B3LYP gives cubic BaF2 (Fm-3m) a lattice constant a of 6.265 Å. Measurements on it find a = 6.19 Å.
DFT (PBEsol) gives ZnGa2O4 spinel a lattice constant a of 8.350 Å. When it is measured, a = 8.33 Å (spinel, X-ray diffraction).
BLYP predicts that CdI2-type SnSe2 (remark: it relaxed far from the starting structure) has a lattice constant a of 3.978 Å and a lattice constant c of 11.516 Å. Experimentally, it has a = 3.83 Å (CdI2-type layered, single crystal, HRTEM).
BLYP gives CsTa3O6(SeO3)2 (P-3m1) a lattice constant a of 5.641 Å and a lattice constant c of 11.215 Å. Measurements on it find a = 5.515, c = 10.571 Å (293 K, diffraction).